Simulation summary

orthorhombic V₂NiAl₂B₂ [Cmmm, #65], -2% biaxial strain in the (001) plane by r2SCAN => mean atomic volume 10 Å³/atom
tetragonal Ba₂MgSe₂F₂ [P-4m2, #115] by HSE06 => mean atomic volume 25 Å³/atom
rhombohedral KBe₂BO₃H₂ [R32, #155] by r2SCAN => mean atomic volume 11 Å³/atom
monoclinic CaAg₂GeS₃Se [P2₁, #4] by PET-OMat-S (machine-learned potential) => mean atomic volume 25 Å³/atom
CoPt7 [Fm-3m], +2% biaxial strain in the (001) plane by MS0 => mean atomic volume 15 Å³/atom
monoclinic Ag₆Si₂O₇ [P2/c, #13], +1.5% uniaxial strain along [010] by PET-MAD-S 1.6 (machine-learned potential) => mean atomic volume 13 Å³/atom [lab value: unstrained Ag6Si2O7 (P2/c): volume 13.57 Å³/atom (diffraction)]
monoclinic TiNb₄ [C2/m, #12], -0.8% uniaxial strain along [100] by PBEsol => mean atomic volume 17 Å³/atom
tetragonal MgCo₂Pb [P4/mmm, #123] by MACE-MPA-0 (machine-learned potential) => mean atomic volume 15 Å³/atom
tetragonal Sr₂AlNbO₆ [P4/mmm, #123] by SevenNet-l3i5+D3(BJ) (machine-learned potential) => mean atomic volume 12 Å³/atom
orthorhombic CaCuO₂ [Cmmm, #65], -1.5% biaxial strain in the (010) plane by HSE06 => mean atomic volume 11 Å³/atom
monoclinic ZnWO₄, -1% biaxial strain in the (010) plane by r2SCAN => mean atomic volume 11 Å³/atom [lab value: unstrained ZnWO4 (P2/c): volume 11.07 Å³/atom (293 K, diffraction)]
monoclinic MgCd₂Te₃ [Cc, #9] by PET-OMat-S (machine-learned potential) => mean atomic volume 36 Å³/atom
cubic As [Pm-3m, #221] by r2SCAN => mean atomic volume 20 Å³/atom [lab value: As (R-3m): volume 21.30 Å³/atom (4 K, diffraction)]
orthorhombic MoPt₃ [Pmmn, #59] by PBEsol => mean atomic volume 15 Å³/atom
Cs2TeCl4Br2 [I4/mmm] by vdW-DF-cx => mean atomic volume 33 Å³/atom
tetragonal Ni₄CoAl₅ [P4/mmm, #123] by HSE06 => mean atomic volume 12 Å³/atom
trigonal B₆PBi₃Sb₂ [P3m1, #156], +0.8% uniaxial strain along [1-100] by r2SCAN => mean atomic volume 18 Å³/atom
orthorhombic VMoPt₁₄ [Imm2, #44] by r2SCAN => mean atomic volume 15 Å³/atom
tetragonal MgZnGeSiAs₄ [I-4, #82] by MACE-MPA-0 (machine-learned potential) => mean atomic volume 24 Å³/atom
YAgSn2S4 [P2/m] by SevenNet-l3i5 (machine-learned potential) => mean atomic volume 23 Å³/atom
tetragonal NaMoIn₂F₆ [P4/mmm, #123], P4/mmm order with 33% unlike pairs by HSE06 => mean atomic volume 16 Å³/atom
rhombohedral RuNi₂Ge₄ [R-3m, #166] by PET-OMat-S (machine-learned potential) => mean atomic volume 15 Å³/atom
KLaSn2O6 [P4/mmm], -2.4% uniaxial strain along [100] by vdW-DF-cx => mean atomic volume 14 Å³/atom
Ta4Pd [Fmmm] by EAM (force field) (remark: doubtful: it relaxed to a cell whose proportions differ from the given one's by over 8%) => mean atomic volume 18 Å³/atom
monoclinic FeNb₂S₆ [Cm, #8], -0.8% uniaxial strain along [010] by r²SCAN+rVV10 => mean atomic volume 18 Å³/atom
rhombohedral Ru₃CuGa₄ [R-3m, #166] by SevenNet-l3i5 (machine-learned potential) => mean atomic volume 14 Å³/atom
PbFe2F6 [P-31m] by PBEsol => mean atomic volume 15 Å³/atom
cubic CrCl₃ [Pm-3m, #221] by PBEsol (remark: not the ground state) => mean atomic volume 25 Å³/atom [lab value: CrCl3 (P3212): volume 22.60 Å³/atom (diffraction)]
tetragonal Li₂MgSiS₄ [I-4, #82], +1% biaxial strain in the (001) plane by HSE06 => mean atomic volume 20 Å³/atom
orthorhombic ScO₃ [Cmcm, #63] by PBEsol => mean atomic volume 10 Å³/atom
rhombohedral Ta₂Ag₂C [R-3m, #166] by SevenNet-l3i5 (machine-learned potential) => mean atomic volume 16 Å³/atom
tetragonal Mg₂SnSiAs₄ [I-4, #82], -1% biaxial strain in the (100) plane by HSE06 => mean atomic volume 25 Å³/atom